Calculations on Cs9(CN)2Cl7 (Cm) with r2SCAN yield a net magnetic moment of 0.00 μB/atom. With r2SCAN, we obtain for Ba3HfO5 (P4/mmm) a net magnetic moment of 0.00 μB/atom. With r2SCAN+rVV10, we obtain for BiFeO3 (P63cm) a net moment per magnetic atom with spins free to turn of 0.00 μB. Calculations on NbSn2Bi (P-1) with r2SCAN+rVV10 yield a density of 8.98 g/cm³, a cohesive energy of 4.13 eV/atom and a states at Fermi level of 0.456 per eV per atom. With derived from diffusion Monte Carlo on cohesion (with LDA's fixed nodes) and from the RPA on formation and cohesion (on r2SCAN's orbitals), we obtain for NaBaB11C (Imm2) a shortfall of the RPA's cohesive energy of 0.36 eV per atom. With r2SCAN, we obtain for RuIrO3 (Pm) a density of 10.32 g/cm³, an energy above competing phases of 72 meV/atom, a cohesive energy of 5.32 eV/atom and a states at Fermi level of 0.49 per eV per atom. With PET-OMat, harmonic, on a structure that the potential relaxed and DFT didn't, we obtain for HfRuTaO7 (P21/c) a lowest optical phonon at Γ (negative if imaginary) by a learned potential of 21 cm⁻¹, a highest phonon at Γ without the LO shift by a learned potential of 925 cm⁻¹, a lowest phonon among the waves that double the cell (negative if imaginary) by a learned potential of 10 cm⁻¹, a most imaginary phonon (negative, or 0 if there is none) by a learned potential of 0 cm⁻¹, a top of the phonon spectrum by a learned potential of 952 cm⁻¹ and a mean phonon frequency by a learned potential of 363 cm⁻¹. With r2SCAN, we obtain for Ir9Te2 (P-31m) (no spin) a formation energy of 0.13 eV/atom. Calculations on Ac4AgGeP3 (R3m) with HSE06 yield a theoretical band gap of 0.00 eV. With r2SCAN+rVV10, we obtain for FeSnSe3 (P-1) a volume of 24.5 Å³/atom. With r2SCAN+rVV10, we obtain for NiGaSbS4 (Pmc21) a volume of 21.9 Å³/atom. Calculations on RuIrTaSe6 (Pmn21) with r2SCAN+rVV10 yield a theoretical least direct gap of 0.32 eV. With the learned potential PET-MAD, at its own relaxed structure and not DFT's, we obtain for ZrCu2 (P4/nmm) a volume in a learned potential, at its own relaxed structure of 15.53 Å³ per atom, a formation energy in a learned potential, at its own relaxed structures of -0.107 eV per atom and an energy above rivals in a learned potential, at its own relaxed structures of 77 meV per atom. Calculations on TiPt3Sb5 (P63/mmc) with r2SCAN+rVV10 yield a theoretical band gap of 0.00 eV. Calculations on MgFeC2 (P63/mmc) with r2SCAN yield a formation energy of 0.28 eV/atom. With PBEsol+DMFT at 600 K with a fixed double counting, we obtain for D019 Co3Pt (double counting: fixed, bands: pbesol, kelvin: 600) a magnetic ions' share of the states at the poorer edge of the gap by DMFT, taken as 0 if there is no gap or a wide band sets it of 0.00 %. With r2SCAN, we obtain for CuZr2N3 (P21/m) a volume of 12.4 Å³/atom. Calculations on CsAg5Te3 (P42/mnm) with HSEsol yield a formation energy of -0.39 eV/atom. Calculations on YBiIrSe5 (Pmc21) with r2SCAN+rVV10 yield a formation energy of -0.87 eV/atom. Calculations on the (20-25) surface of Mn2Co3 (R-3m) with r2SCAN yield a surface energy of 2.37 J/m2. With r2SCAN, we obtain for the (011) surface of MgV2O5 (Cmcm) a work function of 5.14 eV. With r2SCAN, we obtain for CaCoCrVSe6 (Cm) a formation energy of -0.96 eV/atom. With HSE06, we obtain for Cd2SeI2 (Cmc21) a theoretical band gap of 2.46 eV. Calculations on Ac2Ni3O9 (I23) with HSE06 yield a theoretical band gap of 2.25 eV. Calculations on YAu3O3 (P1) with r2SCAN yield a density of 11.65 g/cm³, an energy above competing phases of 54 meV/atom, a cohesive energy of 4.70 eV/atom and a states at Fermi level of 0.10 per eV per atom. Calculations on brownmillerite La2Co2O5 with r2SCAN+U yield a theoretical band gap of 2.49 eV. With r2SCAN, we obtain for Tl2Ge2S5 (C2/c) (gap: HSE06, wavelength: 589, thickness: 500) a theoretical Kane energy of the transition across the least direct gap of 0.06 eV. Calculations on ScVMoO7 (Pnma) with r2SCAN+rVV10 yield a formation energy of -2.70 eV/atom. With r2SCAN+U, we obtain for CuCd3O4 (C2/m) a shear modulus of 49 GPa and a Young's modulus of 131 GPa. With the RPA on the volume (on PBEsol's orbitals), we obtain for NaZnSiO3(OH) (P212121) a volume by the RPA of 11.67 Å³ per atom. Calculations on Nb3B (Cmcm) with r2SCAN yield a net magnetic moment of 0.00 μB/atom. With AFQMC on the volume (with the RPA's size correction), we obtain for zavaritskite (BiOF) (P4/nmm) a bulk modulus by AFQMC of 102 GPa, a volume by AFQMC of 14.33 Å³ per atom and a correction by AFQMC to the volume of -1.2 %. When it is measured, the volume is 14.66 Å³/atom (diffraction).